Simulation summary

formula, space group, theory, remark, E_form [eV/atom], expt.
ordered Si0.5Ge0.5O2, Cmmm, revPBE, -, -1.8, -
V2TiNbSi4, Pmmm, GGA-PBEsol, -, -0.4, -
InGa2PAs2, P3m1, WC, doubtful: it includes the strain energy of another functional's geometry, -0.3, -
HfTiCN, P4/mmm, GGA-PBEsol, -, -1.5, -
ZnFe5O8, F-43m, rSCAN, doubtful: it includes the strain energy of another functional's geometry, -1.6, -
TlAg2GdS3, Pnma, PBE+U, -, -1.1, -
SnHfSr2O6, I4/m, GGA-PBEsol, -, -2.9, -
AlCu2W, Fm-3m, MACE-MPA-0 (machine-learned potential), -, 0.2, -
SnTiCa2O6, P4/mmm, GGA-PBEsol, -, -2.7, -
magnesium metagermanate, Cm, MACE-MPA-0 (machine-learned potential), -, -2.1, MgGeO3 (phase not stated): formation enthalpy = -1208.3 kJ/mol (298 K)
β-AgI, P63mc, MACE-MPA-0+D3(BJ) (machine-learned potential), -, -0.4, "formation enthalpy = -62 kJ/mol (at 298 K, from a thermochemical table)"
Bi2Mg2Ca, P-3m1, PET-OMat-S (machine-learned potential), -, -0.5, -
KNbO3, P4mm, GGA-PBE, -, -2.6, "KNbO3 (orthorhombic perovskite, Amm2): formation enthalpy = -2.769 eV/atom (powder, 298 K, oxide melt solution calorimetry with thermochemical cycle)"
InGa2AlSb4, Pm, PBE+D3, -, -0.2, -
GaBP2, R3m, GGA-PBE, -, -0.1, -
Ti2TaC2Si, P3m1, rev-vdW-DF2, doubtful: it includes the strain energy of another functional's geometry, -0.9, -
Hg4SSe3, Pm, GGA-PBEsol, -, -0.2, -
TiSnTe4, Imma, DFT-LDA, -, -0.4, -
MnP-type PdSi, Pnma, r²SCAN+rVV10, doubtful: it includes the strain energy of another functional's geometry, -0.5, formation enthalpy = -57.7 kJ/mol (298 K)
Ba2OsAlS6, Fm-3m, DFT-LDA, doubtful: it includes the strain energy of another functional's geometry, -1.1, -
AuBa2SbTe4, Pmmm, LAK, doubtful: it includes the strain energy of another functional's geometry, -0.8, -
Nb4Ta2O15, Cm, rSCAN, doubtful: it includes the strain energy of another functional's geometry, -2.8, -
AlIn3B2N6, Cm, DFT-LDA, -, -0.5, -
polar orthorhombic zirconia, -, r²SCAN, -, -3.7, ZrO2 (phase not stated): formation enthalpy = -258.2 kcal/mol (298 K)